DFT results

r2SCAN gives triclinic B8Ni in P-1, #2 a volume of 7.4 Å³/atom. r2SCAN+rVV10 gives Mg3TeO6 in R3 a theoretical band gap of 3.96 eV. r2SCAN gives monoclinic AlCuSeTe in Cc, #9 an energy of formation of -0.57 eV/atom. r2SCAN gives monoclinic Ga3O6Sc in Cm, #8 a density of 5.22 g/cm³, an energy above competing phases of 18 meV/atom and a cohesive energy of 5.47 eV/atom. r2SCAN predicts that monoclinic AlInSn in P2, #3 has a net moment of 0.00 μB/atom. r2SCAN predicts that tetragonal InTaV2 in P4/mmm, #123 has a net moment of 0.00 μB/atom. r2SCAN+U gives gaspéite (nickel(II) carbonate) a density of 4.38 g/cm³ and an energy above competing phases of -135 meV/atom. Experiment gives it a density of 4.39 g/cm³ (298 K). r2SCAN+U gives a (110) slab of monoclinic MnSiO3 (manganese(II) metasilicate) in P21/c, #14 an ionization energy of 6.14 eV. r2SCAN+U predicts that rhombohedral Mo5O12 in R-3c, #167 has a volume of 18.9 Å³/atom. HSE06 predicts that chalcopyrite zinc tin diphosphide in I-42d, #122 has a theoretical least direct gap of 1.68 eV and a theoretical band gap with spin-orbit coupling of 1.65 eV. Experimentally, it has a band gap of 1.45 eV (chalcopyrite, 300 K, direct, undoped) and a band gap of 1.68 eV. r2SCAN+rVV10 predicts that trigonal P4PtSi2 in P3, #143 has a volume of 18.8 Å³/atom. r2SCAN+U gives Y2VMoO6 in P21/c a theoretical band gap of 1.24 eV.